Simulation summary

Crystal, Space group, Case, Theory, Result, experiment
tetragonal Cs2I6PbSn, P4/mmm, -, HSE06@PBE, calculated minimum direct band gap 1.326 eV, "CsPb0.5Sn0.5I3 (alloy, Pnma): band gap = 1.34 eV (film, optical absorption)"
tetragonal AgCsO, I4/mmm, initial space group I-4m2, PBE, E_f -0.78 eV per atom, -